hybrid DFT (HSE06) gives Mg2 N2 Zn1 (space group C2/m) a net magnetic moment of 0.00 μB per atom.
DFT (r2SCAN) gives Ba3 Bi2 O9 Te1 (space group C2) a volume of 16.6 Å³ per atom. When Ba3 Bi2 O9 Te1 (P-3c1) is measured, the volume is 16.41 Å³/atom (diffraction).
an independent-particle absorption spectrum (r2SCAN+D4, shifted to HSE06's gap) predicts that LiH₂PO₄·H₂O (space group P1) (gap: HSE06, wavelength: 589, thickness: 500) has a computed height of the onset of absorption above the band gap of 1.03 eV, a spread of the onset of absorption between polarisations of 0.48 eV, an absorption coefficient at 589 nm of 0.00 per μm, a limiting solar efficiency of a film 500 nm thick of 0.0 %, a refractive index at 589 nm of 1.52 and a birefringence at 589 nm of 0.062.
DFT-PBE predicts that HgAl2S4 (space group I-4) has a formation energy of -0.83 eV per atom.
r2SCAN+U gives Fe2 O8 Os1 Sc1 (space group Cmmm) a bulk modulus of 188 GPa.
DFT (r2SCAN) predicts that Lu2GaGe2 (space group P4/mbm) has a computed band gap of 0.00 eV.
r2SCAN+D4 gives CH₃PCl₃ (space group P1) a density of 1.68 g/cm³.
DFT-PBE gives Bi1 La2 Li1 O6 (space group P2₁/c) a volume of 14.2 Å³ per atom.
DFT (r2SCAN) predicts that Fe5N (space group I4/m) has a density of 7.44 g/cm³, an energy above competing phases of 82 meV/atom, a cohesive energy of 4.68 eV/atom and a states at Fermi level of 0.59 per eV per atom.
DFT-PBE gives rhombohedral NdOF (space group R-3m) a shear modulus of 56 GPa and a Young's modulus of 144 GPa.
DFT (r2SCAN) gives Ge2 O6 Ti1 (space group P4₂/mnm) a net magnetic moment of 0.00 μB per atom.
r2SCAN+U predicts that KBa2CoO5 (space group P-1) has a computed least direct gap of 0.69 eV.
DFT-PBE gives Be1 Hf1 Si1 (space group P6₃/mmc) a density of 8.43 g/cm³, a cohesive energy of 5.55 eV/atom and a states at Fermi level of 0.13 per eV per atom.
DFT (r2SCAN) predicts that B4 Ti1 Zr1 (space group Immm) has a volume of 9.5 Å³ per atom.
r2SCAN+rVV10 predicts that K3 O10 Sc3 Zr2 (space group Cmcm) has a formation energy of -3.32 eV per atom.
r2SCAN+U gives Mn2 Mo1 O4 (space group C2/c) a volume of 12.2 Å³ per atom.
r2SCAN+rVV10 predicts that Cl2 F5 Fe2 Rb1 (space group I4/mmm) has a shear modulus of 22 GPa and a Young's modulus of 54 GPa.
r2SCAN+U predicts that Cd3 Mn2 O5 (space group C2/m) has a volume of 12.3 Å³ per atom.
r2SCAN+U+rVV10 predicts that MnCO₃·2H₂O (space group C2/c) has a net magnetic moment of 0.00 μB per atom.
r2SCAN+U gives alpha-CoI₂ a largest atomic moment of 2.63 μB, a magnetisation of 0.00 T and a lead of parallel spins over the best other order of -2 meV per magnetic atom.
DFT (r2SCAN) predicts that B1 Ir6 Sc2 (space group Fm3̄m) has a density of 16.20 g/cm³, an energy above competing phases of -116 meV/atom, a cohesive energy of 7.16 eV/atom and a states at Fermi level of 0.39 per eV per atom.
DFT (r2SCAN) gives Hf1 Nb1 O6 Y1 (space group Pc) a density of 6.93 g/cm³ and a cohesive energy of 7.29 eV/atom.
DFT (r2SCAN) predicts that Al3 Fe1 O6 (space group Cm) has a formation energy of -2.80 eV per atom.
r2SCAN+rVV10 gives Cd1 F3 Rb1 (space group Pm3̄m) a formation energy of -2.74 eV per atom.
DFT (r2SCAN) gives Mn1 Na2 O4 V1 (space group Pc) a density of 3.22 g/cm³, an energy above competing phases of 63 meV/atom and a cohesive energy of 4.86 eV/atom.
hybrid DFT (HSE06) predicts that Ag1 P1 Sr1 (space group P6₃/mmc) has a computed band gap of 0.88 eV.
DFT-PBEsol predicts that Na3BiCdO5 (space group P-1) (compare: mixture) has a volume in PBEsol of 13.01 Å³ per atom and a formation energy in PBEsol of -1.371 eV per atom.
DFT-PBE gives Ti3V2Zn4B10 (space group R3m) a volume of 10.1 Å³ per atom.
r2SCAN+rVV10 predicts that Mg(OH)₂·3H₂O (space group Cc) has a net magnetic moment of 0.00 μB per atom.
DD-r2SCANH with spin-orbit coupling gives Ba2 O7 Pb2 Sr1 (space group Pca2₁) an excess of the least direct gap over the band gap by DD-r2SCANH of 0.00 eV.
r2SCAN+rVV10 predicts that K1 Nb1 O8 V2 (space group C2/m) has a computed least direct gap of 2.71 eV.
DFT-PBE gives Hf1 Sc1 Ti1 (space group P6̄m2) a net magnetic moment of 0.00 μB per atom.